crystal & symmetry & case & functional & remark & result & lab value \\
\hline
Hg2SnSiP4 & I-4 & - & DFT-r2SCAN & - & lowest zone-center optical phonon frequency (negative if imaginary) 39.48 1/cm; phonon thermal conductivity κph in the plane normal to c at 300 K 2.584 W/m-K & - \\
Sc2InGaO6 & P-3m1 & -1% uniaxial strain along [0001] & DFT-r2SCAN & - & volume per atom 12.2 Å3/atom & - \\
BaZnIn3 & I4mm, No. 107 & - & vdW-DF2 & - & density of electronic states g(E) within roughly 0.2 eV on either side of the Fermi level 0.448 states/eV per atom & - \\
Au3TaSSe3 & R3m & - & DFT (LDA) & - & theoretical E_gap 0.34 eV & - \\
L12 TaIr3 & Pm-3m & - & rMS-RPBEl & - & theoretical E_gap 0.00 eV & - \\
ZrSe & P63/mmc & - & DFT-r2SCAN & - & density of electronic states g(E) within roughly 0.2 eV on either side of the Fermi level 0.378 states/eV per atom; intraband plasma frequency ωp (isotropic average) 3.308 eV; ωp (basal plane) 3.265 eV; intraband plasma frequency ωp (E ∥ c) 3.391 eV; direction-averaged ρλ 24.82 10⁻¹⁶ Ω m²; resistivity–mean free path product in the basal plane 25.71 10⁻¹⁶ Ω m² & - \\
CaMgBiBr & R-3m, No. 166 & at the lattice parameters of CaMgBiI & PET-MAD-S 1.6+D3(BJ) (machine-learned potential) & without LO-TO splitting & highest optical phonon frequency at Γ 236 1/cm & - \\
Ba2HfS2Se2 & I4/mmm, No. 139 & (001) biaxial strain, ε = +2.4% & DFT-HSE06 & - & volume per atom 29.8 Å3/atom & - \\
ordered Ba0.5Sr0.5ZnGe & P-3m1, No. 164 & - & MACE-MPA-0 (machine-learned potential) & - & Voigt–Reuss–Hill shear modulus 25.54 GPa; modulus of elasticity (Hill average) 64.25 GPa; second-order elastic constant C11 92.60 GPa; second-order elastic constant C12 29.81 GPa; second-order elastic constant C13 29.13 GPa; second-order elastic constant C33 51.96 GPa & - \\
GaPSiTe & P3m1, No. 156 & - & rev-vdW-DF2 & - & E_f -0.09 eV atom⁻¹ & - \\
Mo & Fd-3m & - & DFT-PBEsol & - & density of electronic states g(E) within roughly 0.2 eV on either side of the Fermi level 1.396 states/eV per atom; intraband plasma frequency ωp (isotropic average) 3.314 eV; direction-averaged ρλ 8.941 10⁻¹⁶ Ω m² & Mo (Im-3m): plasma energy = 7.5 eV, product of resistivity and mean free path = 7.7 10⁻¹⁶ Ω m² (film, 295 K, by Fuchs' model, Fuchs-Sondheimer fit of resistivity against thickness) \\
TaAu & P4/nmm, No. 129 & at the lattice parameters of TaPt & DFT-HSE06 & without LO-TO splitting & highest optical phonon frequency at Γ 160 1/cm & - \\
Pb2HgS2Se & P1 & - & DFT-PBEsol & - & volume per atom 25.9 Å3/atom & - \\
W2RhAl & I4/mmm & - & DFT-PBEsol & doubtful: the cell is unstable against strain in DFT & second-order elastic constant C11 287.5 GPa; second-order elastic constant C12 352.4 GPa; second-order elastic constant C13 159.4 GPa; second-order elastic constant C33 399.5 GPa; second-order elastic constant C44 123.8 GPa & - \\
SrMg5 & P6/mmm & - & DFT-r2SCAN & - & cell parameter a 6.191 Å; length of lattice vector c 5.036 Å; mass density 2.078 g/cm³; mean nearest-neighbor separation 3.169 Å & - \\
LaGaSe2 & P21 & at 1 GPa & DFT-PBEsol & - & cell parameter a 4.030 Å; b 6.800 Å; length of lattice vector c 7.165 Å; mass density 6.458 g/cm³; mean nearest-neighbor separation 2.707 Å; minimum distance from Ga to its nearest neighbors 2.493 Å & - \\
BeZnTe2 & Pmn21 & +2.4% uniaxial strain along [001] & DFT-PBEsol & - & static dielectric constant ε0 10.2 & - \\
hexagonal MoP & - & - & DFT-r2SCAN & - & volume per atom 14.4 Å3/atom & volume = 14.35 Å³/atom (diffraction) \\
Mg2AsH & R-3m, No. 166 & - & DFT-PBEsol & - & lowest zone-center optical phonon frequency (negative if imaginary) 200.9 1/cm; relative permittivity εr (electronic contribution, averaged over directions) 5.999; directionally averaged long-wavelength refractive index 2.449; optical birefringence (extraordinary minus ordinary) -0.487 & - \\
L12 TiCo3 & Pm-3m & +1.2% biaxial strain in the (110) plane & DFT-PBEsol & - & lowest zone-center optical phonon frequency (negative if imaginary) 178.4 1/cm & - \\
Ba2Zn2OSe2F2 & I4/mmm & - & WC & - & theoretical direct band gap 1.747 eV & - \\
Ti2NbCuAl4 & Pmmm & - & DFT-r2SCAN & - & density of electronic states g(E) within roughly 0.2 eV on either side of the Fermi level 0.468 states/eV per atom & - \\
TiAg & Pmma, No. 51 & (010) biaxial strain, ε = -1.2% & DFT-HSE06 & - & theoretical E_gap 0.00 eV & - \\
Hg3SSe2 & Cc, No. 9 & - & Stillinger-Weber (force field) & - & incompressibility 57 GPa & - \\
BaLiCuSi & R3m, No. 160 & - & PET-MAD-S 1.6 (machine-learned potential) & - & incompressibility 41 GPa & - \\
LaRhGa & C2/m, No. 12 & at the lattice parameters of LaCuGa & DFT-r2SCAN & - & theoretical E_gap 0.00 eV & - \\
Zn4OTeS2 & P-42m, No. 111 & - & SevenNet-0 (machine-learned potential) & - & E_f -0.73 eV atom⁻¹ & - \\
Ni5Al3 & Cmmm, No. 65 & (010) biaxial strain, ε = +2% & DFT-PBEsol & - & lowest zone-center optical phonon frequency (negative if imaginary) 116.1 1/cm & - \\
Zr4Fe2Pd2Bi3Sb & C2, No. 5 & - & M05-2X & - & theoretical E_gap 2.96 eV & - \\
CaMgZn & I4mm, No. 107 & at the lattice parameters of CaMgCu & DFT-PBEsol & - & resistivity–mean free path product in the basal plane 12.55 10⁻¹⁶ Ω m²; ρλ figure of merit for c-axis transport 10.99 10⁻¹⁶ Ω m² & - \\
ordered Cs0.5Rb0.5LiZnO2 & C222, No. 21 & uniaxial [001] strain of +2% & DFT-HSE06 & - & theoretical E_gap 3.93 eV & - \\
Cu3O & P-31m, No. 162 & - & AM05 & - & volume per atom 10.6 Å3/atom & - \\